Simulation summary

[DFT-HSE06] Y2PaMoO8 (Cmmm): largest absolute integrated magnetization in any Mo atomic sphere = 0.50 Bohr magnetons
[DFT-HSE06] olivine AsLiNiO4: largest absolute integrated magnetization in any Ni atomic sphere = 1.73 Bohr magnetons
[DFT-HSE06] Ca3MnO6Zn (R-3c): largest absolute integrated magnetization in any Mn atomic sphere = 2.61 Bohr magnetons; vs measured: ordered moment = 2.43 μB (for Mn, neutron powder diffraction)
[DFT-HSE06] InSn3I8 (R-3m): largest absolute integrated magnetization in any In atomic sphere = 0.31 Bohr magnetons
[DFT-HSE06] F8Mn2MoNa (Cmmm): largest absolute integrated magnetization in any Mn atomic sphere = 4.24 Bohr magnetons, largest absolute integrated magnetization in any Mo atomic sphere = 1.74 Bohr magnetons
[DFT-HSE06] F6Na2U (P-3): largest absolute integrated magnetization in any U atomic sphere = 1.68 Bohr magnetons
[DFT-HSE06] Cl5CoCsRb2 (I4/mcm): largest absolute integrated magnetization in any Co atomic sphere = 2.59 Bohr magnetons
[DFT-HSE06] Ir3K2O12Pa (C2): largest absolute integrated magnetization in any Ir atomic sphere = 1.03 Bohr magnetons, largest absolute integrated magnetization in any O atomic sphere = 0.26 Bohr magnetons